| formula | symmetry | system | functional | remark | result | observed |
|---|---|---|---|---|---|---|
| Mg₂La | #194 | - | r²SCAN+D3(BJ) | - | DOS near EF (about ±0.4 eV) 0.943 states/eV per atom | - |
| Heusler InFeCo₂ | - | - | r²SCAN | doubtful | DOS near EF (about ±0.2 eV) 0.634 states/eV per atom; spin polarization near the Fermi level -47.01 % | - |
| GeZrTi₂O₈ | #119 | - | MACE-MPA-0 (machine-learned potential) | - | atomic volume 12.1 Å³/atom | - |
| TiAl₂SrO₆ | #121 | - | GGA-PBE | - | calculated minimum vertical band gap 1.661 eV | - |
| cadmium metastannate | #155 | +1.5% equibiaxial strain in (0001) | r²SCAN | - | atomic volume 13.1 Å³/atom | - |
| zinc-blende ZnSe | #216 | - | CHGNet 0.3.0 (machine-learned potential) | without LO-TO splitting | highest Γ-point phonon frequency 160 cm-1 | highest zone-centre phonon = 205 cm⁻¹ (zinc blende, powder, 300 K, Raman scattering) |
| NiCoIrTa | #47 | - | TPSS | - | calculated energy gap 0.00 eV | - |
| HfSi₃O₈ | #5 | at the lattice parameters of GeSi₃O₈ | HSE06 | - | calculated minimum vertical band gap 6.993 eV | - |
| NiWSi₄ | #166 | external pressure of 2.5 GPa | vdW-DF | doubtful | DOS near EF (about ±0.2 eV) 0.199 states/eV per atom | - |
| ruthenium arsenide | #186 | - | r²SCAN | - | density 7.253 g cm⁻³; ⟨dNN⟩ 2.351 Å; a 3.817 Å; c 6.388 Å; d_min(Ru–any atom) 2.351 Å | - |
| ordered SnS₀.₇₅Se₁.₂₅ | #8 | -1% equibiaxial strain in (100) | PBEsol+D3(BJ) | - | mh* (harmonic average over directions) 0.438 m0 | - |
| ordered Hf₀.₅Zr₀.₅N | #123 | - | revTPSS | - | calculated energy gap 0.00 eV | - |
| NbHf₂TiC₄ | #12 | +1.6% equibiaxial strain in (100) | r²SCAN | - | d_max from Hf to its first coordination shell 2.328 Å; (100) out-of-plane strain -0.797 % | - |
| NiAgSrAs₂ | #119 | +2% biaxial (001) strain at constant perpendicular cell length | GGA-PBEsol | without LO-TO splitting | highest Γ-point phonon frequency 208 cm-1 | - |
| hafnium germanate | #12 | at the lattice parameters of HfTiO₄ | r²SCAN | - | static εr 18.6 | - |
| ordered Mg₀.₇₅Cd₀.₂₅O | #221 | +2% biaxial (110) strain at constant perpendicular cell length | PET-OMAD-S (machine-learned potential) | - | E_strained − E_unstrained 9.311 meV per atom; average in-plane stress (tensile positive) 6.687 GPa | - |